| Formula | Symmetry | Theory | Volume [Å³ per atom] | observed |
|---|---|---|---|---|
| TiCuKSeS₂ | P2₁/m | r²SCAN | 21.4 | - |
| ZnSb₂ | P2₁/c | r²SCAN+rVV10 | 30.5 | - |
| Sc4GeAs2Se | P2/m | r²SCAN | 20.6 | - |
| SrMgPt2Ga4 | Amm2 | r²SCAN | 18.9 | - |
| C14H10Cl2Cu2N4 | P21/c | r²SCAN+rVV10 | 10.7 | - |
| Ga₂In₆Ag | C2/m | r²SCAN | 24.0 | - |
| ReK₂F₆ | P4₂/mnm | r²SCAN | 18.8 | ReK2F6 (P-3m1): volume = 15.34 Å³/atom (diffraction) |
| Rb3K5Br8 | R-3m | r²SCAN+rVV10 | 36.9 | - |
| InRhBa₅ | C2/c | r²SCAN | 48.2 | - |
| CdRh₄Gd | F4̄3m | r²SCAN | 17.0 | - |
| YLaSb₂ | R3̄m | r²SCAN+rVV10 | 32.1 | - |
| CsLiHg2Cl6 | R-3 | r²SCAN+rVV10 | 31.1 | - |